[PBEsol] lithium zinc scandium oxide LiZn₂ScO₄ [I4̄2m]: calculated band gap = 2.56 eV
[PBEsol] copper chromium selenide CuCr₅Se₈ [F4̄3m], -2.4% biaxial strain parallel to (001): net magnetic moment = 1.07 μB/atom
[AM05] Pd-Au-Pb compound Pd₁₂AuPb₃ [P4/mmm]: reflectance at 589 nm = 65.22 %, refractive index at 589 nm = 3.013, extinction coefficient at 589 nm = 4.307, refractive index at 193 nm = 1.252, extinction coefficient at 193 nm = 1.674
[AM05] cesium tungsten oxide Cs₄WO₅ [I4]: mean electron effective mass = 0.52 m_e
[PET-OMat-S (machine-learned potential)] CoAu2Sn2 [P3m1] (remark: doubtful: it relaxed to a cell whose proportions differ from the given one's by over 8%): shear modulus (Hill average) = 16.71 GPa, Young's modulus (Hill average) = 46.39 GPa, elastic constant C11 = 127.4 GPa, elastic constant C12 = 84.63 GPa, elastic constant C13 = 70.08 GPa, elastic constant C33 = 58.73 GPa
[TM] Sr4SSe3 [Cmmm]: formation energy = -2.18 eV/atom
[vdW-DF] SnH3Cl [Cmc21]: hole mass (harmonic mean over directions) = 1.820 m_e
[LAK] gamma-CuTi-type AgTi, +1.6% uniaxial strain parallel to [110]: density of states within about 0.2 eV of the Fermi level = 0.356 states/eV per atom
[r²SCAN+rVV10] tungsten(IV) selenide [P6̄m2], +5.4% shear deformation between [112̄0] and [11̄00]: hole mass (harmonic mean over directions) = 0.914 m_e, energy relative to the unstrained cell = 15.03 meV/atom, shear stress = 4.155 GPa; vs lab value: WSe2 (1H monolayer, P63/mmc): hole mass = 0.4 m_e (monolayer, doped, scanning SET compressibility)
[HSE06] Fe-Ni compound FeNi₄ [I4/m]: calculated band gap = 0.00 eV
[PBEsol] Al₂NiCoIr₂Hf₂ [P4̄m2], +2% [100] uniaxial strain, lateral dimensions fixed: calculated band gap = 0.00 eV
[rMS-RPBEl] iron nitride Fe₄N₃ [I4/mmm], ferromagnetic (110) sheets with alternating magnetization (remark: doubtful: it includes the strain energy of another functional's geometry): energy relative to the ferromagnetic start = 15.22 meV per Fe atom
[r²SCAN-L] Hf-Rh-Ru compound Hf₅RhRu₄ [P4/mmm] (remark: doubtful: it includes the strain energy of another functional's geometry): formation energy = -0.83 eV/atom
[WC] ordered NaNbSe₁.₅Te₀.₅ [P3m1]: calculated band gap = 0.47 eV
[PBEsol] HgZn2S2Se [P3m1]: elastic constant C44 = 20.49 GPa, Poisson's ratio (Hill average) = 0.340, longitudinal speed of sound in a polycrystal = 4.029 km/s, transverse speed of sound in a polycrystal = 1.983 km/s, elastic Debye temperature = 236.0 K
[r2SCAN] Mg-Ti-Cd-Ga compound MgTiCdGa [Pmmm], -0.5% biaxial strain parallel to (010): density of states within about 0.2 eV of the Fermi level = 0.449 states/eV per atom, mean Fermi velocity = 4.490 10⁵ m/s, energy relative to the unstrained cell = 0.620 meV/atom, mean in-plane stress, positive in tension = -0.848 GPa
[LDA] rock-salt strontia [Fm3̄m]: calculated band gap = 3.21 eV; vs lab value: band gap = 6.0 eV (NaCl type, approximate)
[SCAN+rVV10] iron germanide Fe₃Ge [Pm3̄m], +2% uniaxial strain parallel to [001]: density of states within about 0.2 eV of the Fermi level = 0.428 states/eV per atom, mean Fermi velocity = 4.959 10⁵ m/s, spin polarisation near the Fermi level = 10.66 %, largest spin moment on one atom = 2.639 μB, energy relative to the unstrained cell = 2.754 meV/atom, uniaxial stress, positive in tension = 3.470 GPa; vs lab value: unstrained Fe3Ge (Pm-3m): ordered moment = 2.2 μB (for Fe, magnetization and Mossbauer spectroscopy)
[GW (G₀W₀@PBE)] carbon dioxide [Cmce]: calculated smallest direct gap = 11.03 eV
[PBEsol] Cu2Ga2Sn [P-3m1]: bulk modulus = 82 GPa
[MACE-MPA-0 (machine-learned potential)] ordered Sn₀.₂₅Ge₀.₅Si₀.₂₅Se₂ [P4̄]: volume = 29.7 Å³/atom
[PBEsol] strontium copper oxide SrCu₂O₃ [Pmmn], -2% uniaxial strain parallel to [001]: calculated band gap = 0.00 eV
[r2SCAN] ordered Ru₃Al₂.₅Ga₁.₅ [Pm]: density = 7.636 g/cm³, mean distance to the nearest neighbour = 2.514 Å, lattice constant a = 7.182 Å, lattice constant b = 4.201 Å, lattice constant c = 7.278 Å, β of the conventional cell = 109.7 °
[LDA] NiBaSe₂O₈ [R3̄]: net magnetic moment = 0.17 μB/atom
[HSE06] magnesium mercury zinc sulfide Mg₂Hg₃ZnS₆ [P3m1], at 2 gigapascals: lattice constant a = 4.031 Å, lattice constant c = 19.75 Å, density = 5.427 g/cm³, mean distance to the nearest neighbour = 2.443 Å, shortest distance from Hg to its first shell of neighbours = 2.517 Å, longest distance from Hg to its first shell of neighbours = 2.527 Å
[r²SCAN+rVV10] indium lead antimonide InPbSb [P6₃mc], +3% biaxial strain parallel to (0001) (remark: doubtful): density of states within about 0.2 eV of the Fermi level = 0.379 states/eV per atom
[MACE-MPA-0 (machine-learned potential)] magnesium indium gallium telluride MgInGaTe₄ [I4̄]: volume = 34.9 Å³/atom
[PET-OMAD-S (machine-learned potential)] B₄N₃P [Amm2] (remark: without LO-TO splitting): highest zone-center phonon frequency = 1102 cm-1
[HSE06] Co2NiAl2 [R3m] (remark: doubtful): formation energy = -0.44 eV/atom
[r²SCAN+D3(BJ)] CH4P2Te [P21212], at 0.5 GPa: volume = 16.4 Å³/atom
[r²SCAN+D3(BJ)] C₈H₈OSe₂ [P1̄], at 1 gigapascals: hole mass (harmonic mean over directions) = 2.122 m_e
[WC] Cu-Ir compound Cu₅Ir [P4/mmm] (remark: doubtful: it includes the strain energy of another functional's geometry): formation energy = 0.09 eV/atom